Cr₃NiB₆ (space group Amm2) by r2SCAN -> net magnetization 0.00 μB/atom
Cs₂Ce₂CrSe₆ (space group C2/m) by r²SCAN+rVV10 -> Drude plasma frequency 0.13 eV, root-mean-square Fermi velocity 0.13 ×10⁵ m/s, interconnect figure of merit ρλ 364 ×10⁻¹⁶ Ω m², lowest plasma frequency ωp 0.01 eV, ωp,max 0.17 eV, ρλ product along the best axis 229 ×10⁻¹⁶ Ω m²
Na₃Li₃MnBr₈ (space group R3̄m) by r²SCAN+U+rVV10 -> 3d-projected electron count per Mn site in the occupied bands 5.2, barycentre of the filled part of the Mn 3d band referenced to the valence band edge Ev -3.14 eV, 4p-projected electron count per Br site in the occupied bands 5.7, barycentre of the filled part of the Br 4p band referenced to the valence band edge Ev -1.88 eV
Ta₃AlC₂ (space group P6₃/mmc) by r2SCAN -> shear modulus μ 170 GPa, modulus of elasticity 413 GPa, Poisson's ratio ν 0.21, ρ_calc 12.4 g/cm3, bulk modulus 238 GPa, universal elastic anisotropy index 0.05; vs expt.: density 12.2 g/cm³ (theoretical density from lattice parameters)
ScInTeO₆ (space group P312) by r2SCAN -> energy separation between the two highest valence bands 0.00 eV
palladium ditelluride (space group C2/m) by r²SCAN+rVV10 (remark: metallic, and in good metals electrons carry most of the heat) -> K/G 2.94, longitudinal sound velocity vL 3.62 km/s, transverse elastic wave velocity vt 1.75 km/s, mean sound velocity vm 1.97 km/s, Debye temperature 200 K, minimum lattice thermal conductivity 0.46 W m-1 K-1; vs expt.: PdTe2 (trigonal CdI2 type, P-3m1): Debye temperature 202 K (single crystal, calorimetric, thermal relaxation calorimetry)
LaYRhPt (space group Amm2) by r2SCAN -> L* 77, colour parameter a* 0.00, color parameter b* 1, CIELAB chroma 1
HfPdPtZn (space group I4̄m2) by r2SCAN -> average Bader volume of Hf 12.4 Å^3, average Bader volume of Pd 17.4 Å^3, average Bader volume of Pt 21.1 Å^3, average Bader volume of Zn 12.4 Å^3